Simulation summary

DFT (r2SCAN) run on InAl₄CuO₈ (space group R3m), lattice parameters set to CuAl₄GaO₈ values (remark: without LO-TO splitting) finished: maximum zone-center phonon frequency (no LO-TO splitting) = 817 cm^-1
PET-OMAD-S (machine-learned potential) run on Sr₂BaS₃ (space group Immm) (remark: without LO-TO splitting) finished: maximum zone-center phonon frequency (no LO-TO splitting) = 295 cm^-1
PET-OMAD-S (machine-learned potential) run on Hf₃N₄ (space group C2/m) (remark: without LO-TO splitting) finished: maximum zone-center phonon frequency (no LO-TO splitting) = 759 cm^-1
DFT (PBEsol) run on CdRb₄P₂ (space group R-3m) (remark: without LO-TO splitting) finished: maximum zone-center phonon frequency (no LO-TO splitting) = 342 cm^-1
DFT (PBEsol) run on zircon-type HfSiO₄ (remark: without LO-TO splitting) finished: maximum zone-center phonon frequency (no LO-TO splitting) = 1007 cm^-1 [observed: highest zone-centre phonon 1022 cm⁻¹ (powder, Raman spectroscopy)]
PET-OMat-S (machine-learned potential) run on Ga₂CdZr (space group P4/mmm) (remark: without LO-TO splitting) finished: maximum zone-center phonon frequency (no LO-TO splitting) = 204 cm^-1
EAM (force field) run on Al₂Co₃W (space group P4/mmm), under biaxial strain of +1.5% in the (001) plane, other dimensions fixed (remark: doubtful: it relaxed to a cell whose proportions differ from the given one's by over 8%; without LO-TO splitting) finished: maximum zone-center phonon frequency (no LO-TO splitting) = 275 cm^-1
SevenNet-0 (machine-learned potential) run on CaIn2O4 (space group Fd-3m), -3.6% biaxial strain in the (001) plane (remark: without LO-TO splitting) finished: maximum zone-center phonon frequency (no LO-TO splitting) = 564 cm^-1